Calculated properties

Formula	Symmetry	Method	Cell volume per atom [Å^3/atom]	expt.
K2PbO2F2	I4/mmm	r²SCAN	17.1	-
RaCdSiTe₄	I4̄	HSE06+D3	34.8	-
Mg3MnTe4	P-4m2	r²SCAN+rVV10	32.8	-
LiCaFeF₆	P4₂/m	r²SCAN	13.2	-
post-aragonite SrCO3	Pmmn	r²SCAN+rVV10	11.4	SrCO3 (Pnma): volume = 12.84 Å³/atom (diffraction)
CuNiF₆	R3̄	r²SCAN+rVV10	10.5	-
CsRb₂YF₆	P3̄1c	r²SCAN	24.7	-
Ba2MgCl6	I4/m	r²SCAN+rVV10	25.6	-
C54-TiSi₂	-	r²SCAN	14.0	volume = 14.14 Å³/atom (diffraction)
YAu₉	C2/m	r²SCAN	18.4	-
Ba₂Be₃O₅	P3̄c1	r²SCAN	13.7	-
CuCo₂InTe₄	I4̄2m	r²SCAN	28.1	-
LaTiSbO6	P312	r²SCAN	13.6	-
Cs₂VF₇	P4/nmm	r²SCAN+U	21.1	-
Eu₂HF₃	P4/nmm	r²SCAN	16.0	-
CaZn₉O₁₀	Cm	r²SCAN	12.2	-
Be(BF₄)F	P6̄2c	r²SCAN	17.9	-
KBa4BiP2	Cmcm	r²SCAN+rVV10	38.2	-
NaAs₂O₃Cl	P6mm	r²SCAN+rVV10	18.3	-
Ni₂BrCl₃	R3̄m	r²SCAN+U	21.3	-
CaSc₂HfO₆	R3	r²SCAN	12.4	-
SrNi4O5	R-3m	r²SCAN	10.2	-
RbNbWO₆	Ima2	r²SCAN	15.6	-
CsICl	I4/mmm	r²SCAN	46.2	-